{"compound": "Rb2Sc2F4Br3Cl", "space_group": "I4mm", "method": "DFT-PBEsol", "volume [Å³ per atom]": 24.2}
{"compound": "VRuAgZn", "space_group": "F-43m", "method": "DFT-HSE06", "volume [Å³ per atom]": 14.7}
{"compound": "Pt4AgTiCu4", "space_group": "Pmmm", "method": "CHGNet 0.3.0 (machine-learned potential)", "volume [Å³ per atom]": 14.5}
{"compound": "SrPb5Te6", "space_group": "C2/m", "method": "DFT-PBEsol", "volume [Å³ per atom]": 34.0}
{"compound": "stishovite (SiO2)", "space_group": "P42/mnm", "system": "-1% uniaxial strain along [100]", "method": "SCAN", "volume [Å³ per atom]": 7.7, "experiment": "unstrained SiO2 (P42/mnm): volume = 7.75 Å³/atom (diffraction)"}
{"compound": "C15 ZrCo2", "system": "uniaxial [001] strain of +0.8%", "method": "TM", "volume [Å³ per atom]": 13.3, "experiment": "unstrained ZrCo2 (Fd-3m): volume = 13.89 Å³/atom (diffraction)"}
{"compound": "Hf2PdN", "space_group": "P63/mmc", "method": "PET-MAD-S 1.6 (machine-learned potential)", "volume [Å³ per atom]": 15.2}
{"compound": "Ta2CrFe", "space_group": "Fm-3m", "method": "DFT-PBEsol", "volume [Å³ per atom]": 14.0}
{"compound": "Cs2ThI2Br4", "space_group": "C2/m", "method": "DFT-PBEsol", "volume [Å³ per atom]": 40.7}
{"compound": "Ag2InGaTe4", "space_group": "I-4", "method": "DFT-r2SCAN", "volume [Å³ per atom]": 32.4}
{"compound": "rock-salt SrO", "space_group": "Fm-3m", "system": "-0.5% uniaxial strain along [110]", "method": "PET-OMAD-S (machine-learned potential)", "volume [Å³ per atom]": 16.8, "experiment": "unstrained SrO (Fm-3m): volume = 17.18 Å³/atom (diffraction)"}
{"compound": "KLiSe", "space_group": "P4/nmm", "system": "pressure: 3 GPa", "method": "SCAN", "volume [Å³ per atom]": 22.1, "experiment": "KLiSe (P4/nmm) at ambient pressure: volume = 24.62 Å³/atom (diffraction)"}